Calculated properties

- Na3Cl2Br (space group Immm, No. 71): WC atomic volume 23.8 Å^3/atom
- MnIrGa2 (space group P4/mmm, No. 123), +1% uniaxial strain along [100]: PET-OMat-S (machine-learned potential) atomic volume 14.1 Å^3/atom
- RuCo2Pd2Si10 (space group I4mm), at 12 GPa: GGA-PBE atomic volume 13.6 Å^3/atom
- NbWCN (space group P3m1, No. 156): MACE-MPA-0 (machine-learned potential) atomic volume 10.6 Å^3/atom
- InAlN2 (space group P3m1), at 5 GPa: PET-MAD-S 1.6 (machine-learned potential) atomic volume 12.5 Å^3/atom
- 15R-ZnS, -1.2% uniaxial strain along [11-20]: GGA-PBE atomic volume 20.6 Å^3/atom [experimental value: unstrained ZnS (15-layer polytype, R3m): volume 19.85 Å³/atom (diffraction)]
- NaAg3Li4S4 (space group P-43m, No. 215): PET-OMAD-S+D3(BJ) (machine-learned potential) atomic volume 16.7 Å^3/atom
- Ni2GeSi (space group Pmn21), +1% biaxial strain in the (010) plane: PET-OMat-S (machine-learned potential) atomic volume 13.0 Å^3/atom